| Formula | Symmetry | System | Functional | Result | experiment |
|---|---|---|---|---|---|
| tetragonal TlMgBi | P4/nmm | - | GGA-PBEsol | cell volume per atom 29.5 Å^3/atom | - |
| NbCo2Cu | P4/mmm | - | GGA-PBE | cell volume per atom 12.8 Å^3/atom | - |
| MgSnO2 | P-4m2 | - | MACE-MPA-0 (machine-learned potential) | enthalpy of formation -1.80 eV/atom | - |
| zinc-blende AlAs | - | +0.8% uniaxial strain along [001] | GFN1-xTB (tight binding) | cell volume per atom 21.7 Å^3/atom | unstrained AlAs (F-43m): volume = 22.67 Å³/atom (diffraction) |
| shandite-type Ni3Sn2S2 | R-3m | +0.75% biaxial strain in the (0001) plane | GGA-PBEsol | phonon-limited in-plane resistivity ρab at 300 K 36.83 uOhm cm; ρc (phonon-limited, 300 K) 83.27 uOhm cm; electron-phonon interaction constant lambda 0.402; average distance an electron travels between collisions at 300 K 5.872 nm | unstrained Ni3Sn2S2 (R-3m): resistivity = 40 μΩ cm (polycrystal, 98% dense, 300 K, Linseis LSR3-800) |
| rock-salt BaS | Fm-3m | -1% biaxial strain in the (001) plane | PET-OMAD-S (machine-learned potential) | cell volume per atom 31.4 Å^3/atom | unstrained BaS (Fm-3m): volume = 32.58 Å³/atom (diffraction) |
| tetragonal CdZnSe2 | P-4m2 | - | PBE+D3(BJ) | cell volume per atom 25.3 Å^3/atom | - |
| cubic CoCuIn2 | Fm-3m | - | r²SCAN | density of states within about 0.2 eV of the Fermi energy 0.560 states/eV per atom; average Fermi velocity 5.711 10⁵ m/s; isotropically averaged Drude plasma energy 5.826 eV; ρ0λ averaged over transport directions 8.866 10⁻¹⁶ Ω m² | - |